First-principles data

Formula & Symmetry & System & Method & Remark & Result & measured \\
\hline
RuCo4Al5 & P4/mmm & - & HISS & - & volume per atom 11.4 Å³ per atom & - \\
SrZnO₂ & No. 123 & - & GGA-PBEsol & - & stiffness matrix element C33 161.1 GPa; stiffness matrix element C44 40.51 GPa; νH 0.273; polycrystalline P-wave velocity 5.765 km/s; shear sound speed (polycrystalline) 3.223 km/s; ΘD (elastic) 447.3 K & - \\
RuPd8 & I4/mmm & - & HSE & - & net magnetization 0.69 Bohr magnetons per atom & - \\
AgLiIn₂Te₄ & No. 1 & - & r²SCAN & doubtful: it includes the strain energy of another functional's geometry & enthalpy of formation -0.54 eV/atom & - \\
MgZn2Cl6 & C2/m & -1.5% biaxial strain in the (001) plane & r²SCAN+rVV10 & - & first-shell Zn bond distance (max.) 2.466 Å; out-of-plane strain ε⊥ for the (001) orientation 1.578 % & - \\
Ti₂Ag₂ZnF₁₄ & No. 12 & - & r²SCAN & - & calculated bandgap energy 0.26 eV & - \\
Ca₈BiSbTe₄Br₂ & No. 21 & - & PET-OMat-S (machine-learned potential) & - & enthalpy of formation -1.50 eV/atom & - \\
CuPTe₃ & No. 136 & - & r²SCAN & - & unit cell dimension a 5.659 Å; lattice parameter c 17.37 Å; density 5.699 g/cm^3; average nearest-neighbor distance 2.541 Å; smallest first-neighbour distance of tellurium 2.514 Å; first-shell Te bond distance (max.) 2.689 Å & - \\
PtPd₂NiGe₄ & No. 6 & +3% [001] uniaxial strain & r²SCAN & - & unit cell dimension a 5.607 Å; lattice parameter b 3.555 Å; lattice parameter c 6.305 Å; density 10.01 g/cm^3; average nearest-neighbor distance 2.451 Å; smallest first-neighbour distance of germanium 2.425 Å & - \\
PbCd₄S₃Te₂ & No. 139 & - & HSE & doubtful: it includes the strain energy of another functional's geometry & enthalpy of formation -0.45 eV/atom & - \\
Hg₃SnSe₃Te & No. 38 & - & HSE & - & density of states within about 0.2 eV of the Fermi energy 0.203 states/eV per atom & - \\
CaBiSe2Br & C2/m & +1.5% biaxial strain in the (001) plane, other dimensions held & N12 & - & calculated minimum direct band gap 1.687 eV & - \\
VNi₂Te₆ & No. 12 & - & HSE12s & - & max. atomic spin moment ms 2.042 Bohr magnetons & - \\
ε-MoO₃ & - & +3% strain along [100], no Poisson relaxation & MVS & - & calculated minimum direct band gap 3.565 eV & MoO3 (orthorhombic alpha-MoO3, Pnma): smallest direct gap = 3.2 eV (nanostructure, diffuse reflectance spectroscopy) \\
BaMg₂LaFe & No. 123 & (001) biaxial strain, ε = +1% & LAK & - & density of states within about 0.2 eV of the Fermi energy 0.801 states/eV per atom & - \\
ZrTaRu₂ & No. 123 & -1.2% [100] uniaxial strain & r²SCAN+D3(BJ)-ATM & - & volume per atom 16.3 Å³ per atom & - \\
Zr₄NbC₄ & No. 87 & - & HSE12s & - & volume per atom 13.9 Å³ per atom & - \\
Ta3NbO10 & Cm & - & GLLB-SC & - & calculated bandgap energy 4.14 eV & - \\
CaPbTe₂ & No. 123 & - & HSE & - & calculated minimum direct band gap 1.469 eV; median energy of optical transitions 2.825 eV & - \\
SrPbZn₂O₂S₂ & No. 156 & - & DD-r²SCANH & - & calculated bandgap energy 3.77 eV & - \\
W₂Mo₂Se₃Te₅ & No. 156 & -4.5% biaxial strain in (0001), no Poisson relaxation & r²SCAN+rVV10 & - & average electron effective mass 0.41 m_0 & - \\
Mn₁₆PbGe & No. 12 & - & r²SCAN & - & density 9.416 g/cm^3; average nearest-neighbor distance 2.317 Å; unit cell dimension a 8.370 Å; lattice parameter b 7.608 Å; lattice parameter c 7.071 Å; cell angle beta (conventional cell) 114.8 ° & - \\
MoCoGaC & P-3m1 & - & GGA-PBEsol & - & volume per atom 11.6 Å³ per atom & - \\
SrSO₃ & No. 11 & - & r²SCAN & - & directionally averaged hole effective mass (harmonic mean) 2.350 m_0 & - \\
C₆H₁₄N₂ & No. 14 & - & HSE06+D3 & - & calculated bandgap energy 5.79 eV & - \\
Sc₃Ni & No. 63 & - & r²SCAN & - & unit cell dimension a 3.326 Å; lattice parameter b 11.18 Å; lattice parameter c 8.961 Å; density 3.860 g/cm^3; average nearest-neighbor distance 2.602 Å; smallest first-neighbour distance of scandium 2.579 Å & - \\
AgPd₃Au₂Sn₈ & No. 6 & - & optB86b-vdW & - & density of states within about 0.4 eV of the Fermi energy 0.370 states/eV per atom & - \\
Sc₂CoAl & No. 123 & at the lattice parameters of Sc₂CoIn & r²SCAN & - & density of states within about 0.2 eV of the Fermi energy 0.453 states/eV per atom; average Fermi velocity 4.435 10⁵ m/s; spin polarization ratio near the Fermi energy 2.03 %; max. atomic spin moment ms 1.565 Bohr magnetons; orbital magnetic moment of the most magnetic element 0.048 Bohr magnetons & - \\
SnGe₆S₂Se₅ & No. 12 & - & GGA-PBEsol & - & unit cell dimension a 12.98 Å; lattice parameter b 3.924 Å; lattice parameter c 11.86 Å; density 5.600 g/cm^3; average nearest-neighbor distance 2.688 Å; cell angle beta (conventional cell) 95.32 ° & - \\
Sc3FeN & Pm-3m & - & PET-OMat-S (machine-learned potential) & - & G_Hill 60.02 GPa; aggregate Young's modulus Y (VRH) 148.5 GPa; stiffness matrix element C11 174.4 GPa; stiffness matrix element C12 53.88 GPa; stiffness matrix element C44 59.87 GPa; νH 0.237 & - \\
Sc₂MnNi & No. 123 & - & revTPSS & - & density of states within about 0.2 eV of the Fermi energy 0.977 states/eV per atom; average Fermi velocity 3.299 10⁵ m/s; spin polarization ratio near the Fermi energy -26.79 %; max. atomic spin moment ms 3.219 Bohr magnetons & - \\
Ge₆Si₅C₃ & No. 8 & under an applied pressure of 8 GPa & GFN1-xTB (tight binding) & - & calculated bandgap energy 0.00 eV & - \\